Nb1 S1 Se1 (space group R3m) by PBE+D3(BJ) → atomic volume 19.7 Å^3/atom
rock-salt MgS (space group Fm-3m), +2% biaxial strain in the (001) plane, other dimensions held by PBEsol → min. optical phonon freq. at Γ (imag. as negative) 199.1 cm^-1, average ε$_∞$ 5.538, static refractive index n(0) averaged over directions 2.353, birefringence Δn (n$_e$ − n$_o$) -0.011 [experiment: unstrained MgS (B1, Fm-3m): refractive index = 2.271 (at 589 nm); unstrained MgS (rock-salt, Fm-3m): electronic permittivity = 5.11]
cubic perovskite YAlO3 (space group Pm-3m) by r²SCAN → isotropic shear modulus μ (Hill approximation) 154.4 GPa, polycrystalline Young's modulus (Hill) 376.9 GPa, stiffness matrix element C11 411.1 GPa, stiffness matrix element C12 131.8 GPa, stiffness matrix element C44 165.1 GPa
Cd1 Mn1 O4 Zn2 (space group Pm) by MACE-MPA-0 (machine-learned potential) → atomic volume 13.9 Å^3/atom
Al2 O6 Sr1 Zr1 (space group I$\bar{4}$2m), fixed BaAl$_2$ZrO$_6$ cell by HSE06@PBE → calculated VBM–CBM gap 4.65 eV
wurtzite zinc(II) sulfide, +2% biaxial (0001) strain at constant perpendicular cell length by PBE (remark: without LO-TO splitting) → highest Γ-point phonon frequency 309 cm^-1 [experiment: unstrained ZnS (F-43m): highest zone-centre phonon = 277 cm⁻¹ (Raman scattering at room temperature)]
Cr1 Mo1 N5 W3 (space group P3m1), uniaxial [0001] strain of +1% by SevenNet-l3i5 (machine-learned potential) → elastic strain energy 1.782 meV per atom, uniaxial stress (tension positive) 5.589 GPa
AuCu3-type ScIn3 (space group Pm-3m) by PBEsol → unit-cell parameter a 4.455 Å, volumetric mass density 7.312 g/cc, average nearest-neighbor distance 3.150 Å, minimum distance from In to its nearest neighbors 3.150 Å, longest In bond length in the first coordination shell 3.150 Å [experiment: a = 4.477 Å (Cu3Au type)]
C6 Si5 Zr1 (space group P3m1) by SCAN → conduction-band effective mass 0.76 m_e
Au2 Na1 Rb1 (space group Fm$\bar{3}$m) by PBE → average DOS within approximately ±0.2 eV of the Fermi level 0.080 states/eV per atom, stiffness matrix element C11 25.09 GPa, stiffness matrix element C12 11.54 GPa, stiffness matrix element C44 -11.66 GPa
As3 In4 P1 (space group P3m1) by LDA (remark: without LO-TO splitting) → highest Γ-point phonon frequency 316 cm^-1
Bi2 Pd3 Se2 (space group R$\bar{3}$m), fixed Pd$_3$Bi$_2$S$_2$ cell by PBEsol → average DOS within approximately ±0.2 eV of the Fermi level 0.425 states/eV per atom
Hf1 O6 Sr2 Ti1 (space group Amm2) by mBJ (remark: doubtful) → direction-averaged hole mass m$_h$ (harmonic mean) 1.587 m_e
stannic oxide (space group P6$_2$22) by r²SCAN → volumetric mass density 3.652 g/cc, average nearest-neighbor distance 1.928 Å, unit-cell parameter a 5.998 Å, cell parameter along the c axis 6.599 Å, mean Sn-site bond distance (CN = 4) 1.928 Å [experiment: SnO2 (cassiterite, P42/mnm): density = 6.95 g/cm³ (single crystal)]
In1 O6 Sr2 V1 (space group Fm$\bar{3}$m), fixed Sr$_2$InTaO$_6$ cell by mBJ (remark: doubtful) → direction-averaged hole mass m$_h$ (harmonic mean) 1.560 m_e
Ga4 S1 Se7 Tl4 (space group P3m1) by PBE+D3(BJ) → formation enthalpy -0.32 eV atom⁻¹